Computed values

When the Ce-Ni-Zn compound CeNi2Zn in #225 is calculated with PBEsol, the formation energy is -0.21 eV/atom.
We ran r2SCAN+rVV10 on lithium strontium palladium hydride (LiSr2PdH5) in #47 and found that its formation energy is -0.59 eV/atom.
We ran HSE06 on Cu3TeS3Br in #160 and found that its formation energy is -0.28 eV/atom.
We ran r2SCAN on B1 PbTe and found that its formation energy is -0.50 eV/atom. As measured, it has a formation enthalpy of -70.6 kJ/mol (at 298 K).
We ran r2SCAN on rhodium uranium oxide (Rh2UO6) in #162 and found that its formation energy is -1.94 eV/atom.
When Na4CaP6O18 in #15 is calculated with r2SCAN, the formation energy is -2.51 eV/atom.
We ran HSE06+D3 on TaO2Br in #63 and found that its formation energy is -2.34 eV/atom.
We ran r2SCAN+rVV10 on TaO2(CNO) in #99 and found that its formation energy is -1.24 eV/atom.